Calculated properties

Q: What does GGA-PBEsol give for tetragonal MoB?
A: The electronic density of states near the Fermi level (within about 0.4 eV) is 0.337 states/eV per atom.

Task: estimate the GGA-PBEsol result for Pd<sub>6</sub>SiGe<sub>2</sub> (P-6).
Answer: theoretical density 10.34 g cm⁻³, average nearest-neighbour interatomic distance 2.478 Å, lattice parameter along the a axis 6.605 Å, c-axis lattice parameter 3.452 Å, average distance between Si and its 9 nearest neighbours 2.523 Å and average distance between Ge and its 9 nearest neighbours 2.591 Å

Task: estimate the SCC-DFTB (tight binding) result for an Ag(311) slab (12.5 Å thick).
Answer: E<sub>surf</sub> 1.21 J/m²
Measurements on Ag (Fm-3m) find a mean surface energy of 1.12 J/m² (solid at melting point).

Task: estimate the GGA-PBE result for the point defect Cl<sub>O</sub> (site 1 of 2) in MgSb<sub>2</sub>O<sub>6</sub> (P4<sub>2</sub>/mnm) (on 1 of 24 sublattice sites) (remark: doubtful: it includes the strain energy of another functional's geometry).
Answer: energy of substitution 2.79 eV

Task: estimate the r2SCAN+D3(BJ) result for the Ba-Au compound BaAu<sub>5</sub> (P6/mmm) (remark: doubtful: it includes the strain energy of another functional's geometry).
Answer: formation energy per atom -0.33 eV per atom

Task: estimate the AM05 result for a 2D sheet of magnesium iodide MgI<sub>2</sub>.
Answer: ionisation energy 6.39 eV

Q: What does GGA-PBEsol give for HfZr4Se10 (R-3m)?
A: The formation energy per atom is -1.09 eV per atom.

Q: What does MACE-MPA-0 (machine-learned potential) give for the (11-20) surface of Li2TaNbO6 (R-3) (5.2 Å film)?
A: The E<sub>surf</sub> is 0.78 J/m².

Q: What does PBE+D3(BJ) give for hexagonal ZnTe (P6<sub>3</sub>mc)?
A: The computed band-gap energy is 1.37 eV.
Experimentally, ZnTe (P63mc) has a band gap of 2.3 eV (nanostructure, micro-photoluminescence of single nanowires at room temperature).

Task: estimate the HSE result for the (11-20) surface of ilmenite NaBiO3 (R-3) (8.4 Å film).
Answer: ionisation energy 8.12 eV

Task: estimate the GFN1-xTB (tight binding) result for the point defect Sb<sub>Sn</sub> in SnSi<sub>3</sub>C<sub>2</sub>Ge<sub>2</sub> (P3m1) (on 1 of 4 sublattice sites).
Answer: electronic density of states near the Fermi level (within about 0.4 eV) 0.165 states/eV per atom

Task: estimate the HSE06@PBE result for the point defect Sb<sub>Bi</sub><sup>×</sup> (site 3 of 3) in a sheet of Bi<sub>3</sub>SbTe<sub>6</sub> (calculated in a cell of 20 atoms).
Answer: electron affinity 4.31 eV

Task: estimate the PBEsol+D3(BJ) result for SeS3 (Im-3m).
Answer: computed band-gap energy 0.00 eV

Task: estimate the DFT-LDA result for C15 ZrZn2 (Fd-3m).
Answer: electronic density of states near the Fermi level (within about 0.4 eV) 0.965 states/eV per atom

Q: What does GGA-PBE give for an orthorhombic ZnAs(010) slab (11.0 Å thick)?
A: The E<sub>surf</sub> is 0.46 J/m².

Task: estimate the GGA-PBE result for the point defect Ni<sub>Ir</sub> in Ir-Cu-Al compound IrCuAl<sub>4</sub> (I422) (on 1 of 4 sublattice sites).
Answer: electronic density of states near the Fermi level (within about 0.4 eV) 0.390 states/eV per atom

Q: What does GGA-PBEsol give for the point defect Cd<sub>Te</sub><sup>×</sup> (next to 4 Cd) in cadmium manganese telluride Cd<sub>4</sub>MnTe<sub>5</sub> (I-4) (calculated in a cell of 30 atoms) (remark: doubtful: the moment doesn't fit the electron count, so bands are partly filled on this k-mesh)?
A: The net spin magnetization integrated over the cell is 13.25 Bohr magnetons and the largest on-site spin moment is 4.087 Bohr magnetons.

Task: estimate the PET-MAD-S 1.6 (machine-learned potential) result for the point defect Vac<sub>Te</sub><sup>×</sup> in ordered HgTe<sub>0.25</sub>S<sub>0.75</sub> (P-43m) (32-atom cell, μ<sub>i</sub> = μ<sub>i</sub>(pure element)).
Answer: ΔE<sub>f</sub> 1.54 eV

Q: What does GGA-PBE give for the (11-20) facet of Ru-Cu compound Ru<sub>3</sub>Cu (P-6m2) (5.4 Å thick)?
A: The E<sub>surf</sub> is 2.83 J/m².

Q: What does GGA-PBEsol give for the (10-10) surface of SnGe (P63mc) (7.5 Å film, hydrogen-capped)?
A: The electron affinity is 3.72 eV.

Task: estimate the r²SCAN result for the manganese sulfide MnS (Fm-3m).
Answer: magnetization M 2.49 μ_B/atom

Q: What does WC give for a wurtzite CdTe(10-10) slab (P6<sub>3</sub>mc) (16.1 Å thick) (remark: doubtful: it includes the strain energy of another functional's geometry)?
A: The E<sub>surf</sub> is 0.23 J/m².

Q: What does GGA-PBEsol give for the point defect In<sub>Ca</sub> in calcium silver gallium antimonide CaAgGaSb<sub>2</sub> (P3m1) (on 1 of 6 sublattice sites)?
A: The electronic density of states near the Fermi level (within about 0.4 eV) is 0.299 states/eV per atom.

Task: estimate the HSE result for In<sub>2</sub>Al<sub>2</sub>PAs<sub>3</sub> (Amm2).
Answer: computed band-gap energy 1.72 eV